Simulation summary

ZnMnSe2 in P-3m1 by DFT (PBEsol) => volume 18.7 Å^3/atom
Nb2Ta2CN3 in P3m1, biaxial ε∥ = +0.5%, (0001) plane by PET-OMat-S (machine-learned potential) => volume 11.0 Å^3/atom
TiAl2PbO6 in I-42m by SevenNet-0 (machine-learned potential) => volume 10.4 Å^3/atom
monoclinic AlGaO3, biaxial ε∥ = -2%, (001) plane by PET-OMat-S (machine-learned potential) => volume 10.1 Å^3/atom
GeTiO4 in P-6m2 by MACE-MPA-0 (machine-learned potential) => volume 23.1 Å^3/atom
ordered Sn0.1Si0.4Ge0.5 in I-4, -1% uniaxial strain parallel to [100] by DFT (r2SCAN) => volume 22.4 Å^3/atom
AuHf2 in I4/mmm, biaxial ε∥ = +4.5%, (001) plane by WC => volume 20.5 Å^3/atom; vs lab value: unstrained AuHf2 (I4/mmm): volume = 20.19 Å³/atom (diffraction)
PdK2F4 in I4/mmm by vdW-DF-cx => volume 17.2 Å^3/atom
PbCsIF2 in P4/mmm by DFT (PBEsol) => volume 31.8 Å^3/atom
Hg2Cd4SeS5 in P3m1, biaxial ε∥ = +4.5%, (11-20) plane by Stillinger-Weber (force field) => volume 26.9 Å^3/atom
CSi3O8 in R3m by SevenNet-l3i5+D3(BJ) (machine-learned potential) => volume 15.2 Å^3/atom
NiCo2Fe3 in P-3m1 by DFT (LDA) => volume 10.6 Å^3/atom
K2SeBr6 in Fm-3m, +1% uniaxial strain parallel to [110] by DFT (LDA) => volume 28.7 Å^3/atom; vs lab value: unstrained K2SeBr6 (Fm-3m): volume = 30.91 Å³/atom (diffraction)
Hg3STe2 in P3m1, +1.5% uniaxial strain parallel to [0001] by Stillinger-Weber (force field) => volume 30.7 Å^3/atom
CuLi2O2 in Immm by PET-OMat-S (machine-learned potential) => volume 10.0 Å^3/atom; vs lab value: volume = 9.80 Å³/atom (diffraction)
Co4Hf2Sc2Ge7 in I4/mmm by DFT (PBE) => volume 15.2 Å^3/atom